Calculated properties

At the PET-OMat-S (machine-learned potential) level, HfNbV2N4 [P4/mmm] shows an elastic modulus C44 of 95.04 GPa, a Poisson's ratio (Voigt–Reuss–Hill average) of 0.275, a polycrystalline P-wave velocity of 7.213 km/s, a vt (polycrystal) of 4.022 km/s and a Debye temperature derived from elastic moduli of 612.3 K.
At the PET-MAD-S 1.6 (machine-learned potential) level, In2Cu2BiSb [P-4m2] shows a frequency of the lowest Γ-point optical mode (negative values denote imaginary frequencies) of 45.44 1/cm.
At the HSE06 level, Ca2SbH [P4/nmm] shows a bulk elastic modulus of 44 GPa.
At the BEEF-vdW level, TiWRu3Co2Ni [I2_12_12_1] (under 8 GPa pressure) shows a density of states within about 0.4 eV of the Fermi energy of 1.016 states/eV per atom.
At the PBEsol level, BaCrMoO6 [Cm] (on the lattice of CaCrMoO6) shows a density of states within about 0.2 eV of the Fermi energy of 0.361 states/eV per atom, a spin polarisation near the Fermi level of 94.27 % and a largest atomic spin magnetic moment of 1.372 Bohr magnetons.
According to PBEsol+DMFT, MnFe5In4 [P4/mmm] has a largest long-lived d-shell local moment in the paramagnetic state of 2.558 Bohr magnetons and a largest equal-time local magnetic moment of any d shell of 2.996 Bohr magnetons.
According to r2SCAN, Pt4CoNi [P4/nmm] has a net magnetization of 0.73 μ_B/atom.
According to PBEsol, BaZnSb2 [P4/nmm] (+0.8% biaxial strain in the (001) plane) has an atomic volume of 29.1 Å3/atom.
At the HSE06 level, SnGeSi6 [I-4] (+2.4% biaxial strain in the (100) plane, other dimensions held) shows an average nearest-neighbor distance of 2.426 Å, a shortest Sn–neighbor distance in the first coordination shell of 2.596 Å and a first-shell Sn bond distance (max.) of 2.597 Å.
At the evGW0@r2SCAN level, HgCl2 [Pnma] shows a calculated lowest direct band-gap energy E_dir of 5.782 eV. In experiments on HgCl2 (Pnma), the optical gap is 4.45 eV (300 K, optical absorption edge).
At the PBEsol level, PrSeCl [P4/nmm] (same cell size and shape as PrTeCl) shows a calculated electronic band gap of 0.00 eV.
According to HSE06, SrCu2GeO4 [I-42m] (remark: doubtful) has a calculated electronic band gap of 1.01 eV.